As measured, InPO4 (Cmcm) has a volume of 11.75 Å³/atom (diffraction). When indium phosphate (InPO₄) in I4₁/amd is calculated with PBEsol, the volume is 11.1 Å³ per atom.
We ran HSE06 on Sr₂Au₂ZnSi₅ in Amm2 (uniaxial [100] strain of -0.5%) and found that its volume is 19.8 Å³ per atom.
When ordered Hf₀.₅Zr₀.₅GeSb in Imma is calculated with PET-OMAD-S (machine-learned potential), the volume is 20.4 Å³ per atom.
When GaAl₂BP₄ in P3m1 (+1.5% equibiaxial strain in (0001)) is calculated with GFN1-xTB (tight binding), the volume is 19.8 Å³ per atom.
When Mg₂Sn₃O₈ in C2/m is calculated with r²SCAN, the volume is 12.4 Å³ per atom.
When ordered Hf₀.₅Ti₀.₂₅Zr₀.₂₅N in P2/m is calculated with MACE-MPA-0 (machine-learned potential), the volume is 11.4 Å³ per atom.
When ordered Ga₀.₂₅Sc₀.₂₅In₀.₅N in Cm (+2% equibiaxial strain in (100)) is calculated with PBEsol, the volume is 11.8 Å³ per atom.
We ran HSE06 on In2Al2NSb3 in Amm2 and found that its volume is 27.9 Å³ per atom.
When FeCoAl₂ in Fm3̄m (under 10 GPa) is calculated with PET-OMAD-S (machine-learned potential), the volume is 10.8 Å³ per atom.
We ran HISS on ordered Hf₀.₅Ti₀.₅TaGe in P4mm and found that its volume is 17.5 Å³ per atom.
When Cd₂InBi in P4/mmm is calculated with r²SCAN+D3(BJ)-ATM, the volume is 25.5 Å³ per atom.
In the lab, SO3 (P21/c) shows a volume of 13.78 Å³/atom (diffraction). We ran optPBE-vdW on sulfur trioxide (SO₃) in P2₁/c and found that its volume is 13.4 Å³ per atom.
When Ba₃Lu₂O₇ in I4/mmm (-1% equibiaxial strain in (110)) is calculated with r²SCAN+D3(BJ)-ATM, the volume is 16.4 Å³ per atom.
When ordered Sr₀.₅Ca₀.₅Sb₂ in P1̄ (+0.5% equibiaxial strain in (001)) is calculated with HSE06, the volume is 30.9 Å³ per atom.
When TiWCN in Amm2 is calculated with r²SCAN, the volume is 10.2 Å³ per atom.
In the lab, PbO2 (P42/mnm) shows a volume of 13.88 Å³/atom (diffraction). We ran r²SCAN on lead dioxide (PbO₂) in I4₁/amd and found that its volume is 16.0 Å³ per atom.
When CsAuF5 in C2/m is calculated with PBEsol, the volume is 18.6 Å³ per atom.
When HfNbMo₂N₄ in P3m1 is calculated with r²SCAN, the volume is 10.6 Å³ per atom.
When InAu₂Sb in R3̄m is calculated with r²SCAN, the volume is 22.9 Å³ per atom.
We ran HSE06 on ordered Si₀.₅Ge₀.₁Sn₀.₄ in R3m (under 4 GPa) and found that its volume is 24.6 Å³ per atom.
When CuZnHgBS₄ in I4̄ is calculated with HSEsol, the volume is 17.4 Å³ per atom.
We ran LDA on Zr₂TaCN in C2 and found that its volume is 13.5 Å³ per atom.
When ordered Sr₀.₂₅Ba₀.₇₅S in P4/mmm is calculated with PET-OMAD-S (machine-learned potential), the volume is 30.7 Å³ per atom.
We ran rVV10 on Zr₂SnS₂Se₄ in P3m1 and found that its volume is 25.3 Å³ per atom.